Calculated properties

AuAsS [Pnma], on the lattice of CuAsS by TM → N(E) within ~0.4 eV of E_F 0.197 states/eV per atom
ordered In2.5Ga0.5S4 [I-4, no. 82], [110] axis strained uniaxially by -1% by DFT-LDA → N(E) within ~0.4 eV of E_F 0.256 states/eV per atom
Cd3Au3Ag2 [C2/m, no. 12] by hybrid DFT (HSE06) → N(E) within ~0.4 eV of E_F 0.238 states/eV per atom, maximum phonon frequency at Γ (simulation cell) 155.8 cm^-1
MgTi5Al2 [Cmmm, no. 65] by SCAN → N(E) within ~0.4 eV of E_F 1.012 states/eV per atom
cubic spinel MgV2O4, +1% (001) biaxial strain by r2SCAN-L (remark: not the ground state) → N(E) within ~0.4 eV of E_F 0.524 states/eV per atom, near-E_F spin polarization 97.10 %, largest local spin magnetic moment μ_spin 1.827 μB [experiment: MgV2O4 (Fd-3m): ordered moment = 0.47 μB (for V, the component along c, at a low temperature, by neutron diffraction, on a single crystal)]
V5In [Cmmm, no. 65] by hybrid DFT (HSE06) → N(E) within ~0.4 eV of E_F 0.533 states/eV per atom
Zr2TeS [Pmc21] by DFT-LDA → N(E) within ~0.4 eV of E_F 0.501 states/eV per atom
B5N2SbPAs [Cm, no. 8] by BEEF-vdW → N(E) within ~0.4 eV of E_F 0.059 states/eV per atom
Ba3Ti2S6 [I4/mmm, no. 139] by optB88-vdW → N(E) within ~0.4 eV of E_F 0.675 states/eV per atom, near-E_F spin polarization 26.27 %, largest local spin magnetic moment μ_spin 0.330 μB
Lu10CuAu [I4/mmm], -1.2% uniaxial strain along [001] by DFT (r2SCAN) → N(E) within ~0.4 eV of E_F 1.214 states/eV per atom, energy difference ΔE with respect to the unstrained lattice 0.891 meV atom⁻¹, uniaxial stress (tension positive) -0.820 GPa
TiCo2Al3 [P4/mmm] by PBEsol+SOC → N(E) within ~0.4 eV of E_F 0.620 states/eV per atom
ZrTiNi4Si4 [Cmmm] by DFT (r2SCAN) → N(E) within ~0.4 eV of E_F 0.632 states/eV per atom, maximum phonon frequency at Γ (simulation cell) 520.5 cm^-1, energy of mixing ΔE_mix (reference states: ZrNi2Si2 and TiNi2Si2, both in space group I4/mmm) 9.997 meV atom⁻¹
Sc2BiSbSe2 [P4mm, no. 99] by DFT (PBEsol) → N(E) within ~0.4 eV of E_F 0.450 states/eV per atom, maximum phonon frequency at Γ (simulation cell) 246.9 cm^-1, energy of mixing ΔE_mix (reference states: ScSbSe and ScBiSe, both in space group P4/nmm) 1.847 meV atom⁻¹
WAsO4 [Amm2, no. 38] by DFT (PBEsol) → N(E) within ~0.4 eV of E_F 0.395 states/eV per atom, maximum phonon frequency at Γ (simulation cell) 959.5 cm^-1
Sr2Ru4SiGe3 [Amm2] by DFT (PBEsol) (remark: doubtful: it relaxed to a cell whose proportions differ from the given one's by over 8%) → N(E) within ~0.4 eV of E_F 0.493 states/eV per atom, isotropic shear modulus μ (Hill approximation) 58.91 GPa, VRH Young's modulus 145.4 GPa, maximum phonon frequency at Γ (simulation cell) 396.5 cm^-1, energy of mixing ΔE_mix (reference states: SrRu2Ge2 and SrRu2Si2, both in space group I4/mmm) -3.442 meV atom⁻¹, ν_H 0.234
ZrV5N6 [P-3m1, no. 164], at the lattice parameters of ZrTi5N6 by DFT (PBEsol) → N(E) within ~0.4 eV of E_F 0.857 states/eV per atom
1T-VSe2 [P-3m1, no. 164] by r2SCAN+rVV10 → N(E) within ~0.4 eV of E_F 0.585 states/eV per atom, near-E_F spin polarization 78.73 %, maximum phonon frequency at Γ (simulation cell) 314.0 cm^-1, largest local spin magnetic moment μ_spin 1.299 μB
In2CuGa3O6 [C2/m, no. 12], -3% (001) biaxial strain by N12 → N(E) within ~0.4 eV of E_F 0.218 states/eV per atom
Ba3Se [R-3m, no. 166] by DFT (r2SCAN) → N(E) within ~0.4 eV of E_F 1.209 states/eV per atom
MnAsSe4 [P-1, no. 2] by DFT-LDA → N(E) within ~0.4 eV of E_F 0.369 states/eV per atom, near-E_F spin polarization 5.03 %, largest local spin magnetic moment μ_spin 2.923 μB
Zr5VAu2 [P-4m2] by DFT (r2SCAN) (remark: not the ground state) → N(E) within ~0.4 eV of E_F 0.772 states/eV per atom, near-E_F spin polarization -6.67 %, maximum phonon frequency at Γ (simulation cell) 248.0 cm^-1, largest local spin magnetic moment μ_spin 2.352 μB, energy of mixing ΔE_mix (reference states: V3Au and Zr3Au, both in space group Pm-3n) 6.805 meV atom⁻¹
WGe5C6 [C222, no. 21] by GFN1-xTB (tight binding) → N(E) within ~0.4 eV of E_F 0.364 states/eV per atom
YAgGa [P-6m2, no. 187] by HSEsol+SOC → N(E) within ~0.4 eV of E_F 0.364 states/eV per atom
CuPt4 [Fmmm, no. 69] by DFT (PBEsol) → N(E) within ~0.4 eV of E_F 1.269 states/eV per atom, maximum phonon frequency at Γ (simulation cell) 233.2 cm^-1